Q: What does rVV10 give for monoclinic NbHfZr2Se8 [#12] (+2% (100) biaxial strain)?
A: The volume is 25.7 Å³ per atom.

Q: What does rVV10 give for cubic Al3Rh [#223]?
A: The volume is 14.9 Å³ per atom.

Q: What does HISS give for orthorhombic IrGe [#62]?
A: The volume is 15.1 Å³ per atom.
Measurements on IrGe (Pnma) find a volume of 15.37 Å³/atom (diffraction).

Q: What does HSE06 give for monoclinic TiSiP2 [#6]?
A: The volume is 14.8 Å³ per atom.

Task: estimate the r2SCAN+D3(BJ) result for rhombohedral bismuth telluride (uniaxially strained by +3% along [11-20]).
Answer: volume 35.3 Å³ per atom
In the lab, unstrained Bi2Te3 (R-3m) shows a volume of 33.95 Å³/atom (diffraction).

Q: What does r2SCAN give for monoclinic Pb2SeS3 [#6]?
A: The volume is 28.4 Å³ per atom.

Q: What does LDA give for cubic Cu4WHf [#216] (remark: doubtful)?
A: The volume is 13.0 Å³ per atom.

Q: What does PBEsol0 give for Ca4BiTe2Br [I4/mmm] (at 1 GPa)?
A: The volume is 30.5 Å³ per atom.

Q: What does r2SCAN+SOC give for orthorhombic PbSnCaTe3 [#44]?
A: The volume is 33.5 Å³ per atom.

Task: estimate the PET-OMat-S (machine-learned potential) result for V3Co2Ir [C2/m].
Answer: volume 12.5 Å³ per atom

Q: What does PBEsol give for TiB [Pnma]?
A: The volume is 10.4 Å³ per atom.
Measurements on TiB (Pnma) find a volume of 10.67 Å³/atom (diffraction).

Q: What does SG4 give for orthorhombic GaSc2N3 [#71] (+2.4% (001) biaxial strain)?
A: The volume is 11.0 Å³ per atom.